Task: estimate the LDA result for Li2GeO3 (Cmc21).
Answer: calculated minimum direct band gap 3.824 eV
In experiments on Li2GeO3 (Cmc21), the optical gap is 6.0 eV.

Q: What does HSE06@PBE give for tetragonal BaAl2ZrO6 (barium aluminum zirconium oxide) (No. 123)?
A: The calculated minimum direct band gap is 4.058 eV.